Simulation summary

| formula | symmetry | case | experimental value | method | average volume per atom [Å^3/atom] |
|---|---|---|---|---|---|
| Mg3BN3 | P4/mmm | -2.4% uniaxial strain along [001] | unstrained Mg3BN3 (P63/mmc): volume = 12.46 Å³/atom (diffraction) | PET-OMat-S (machine-learned potential) | 11 |
| Ca3N2 | P-3m1, trigonal | - | - | hybrid DFT (HSE06) | 17 |